Calculated properties

| Compound | Space group | System | Method | Result | observed |
|---|---|---|---|---|---|
| chalcopyrite CuBS2 | - | - | HSE12s | computed width of the largest electronic gap close to E_F 2.860 eV; computed E_gap (HOMO-LUMO) 2.860 eV | band gap = 3.61 eV (powder, UV-Vis diffuse reflectance) |
| Mg5VO6 | C2/m | - | r²SCAN | cell parameter a 5.176 angstrom; unit-cell parameter b 8.968 angstrom; c 5.174 angstrom | - |
| Ti2Co | I4/mcm | (100) surface, 11.6 Å film | r²SCAN+rVV10 | DOS within ~0.2 eV of E_F 1.202 states/eV per atom | - |
| Sc5Ru | P-1 | - | PBEsol | cell volume per atom 21 Å3/atom | - |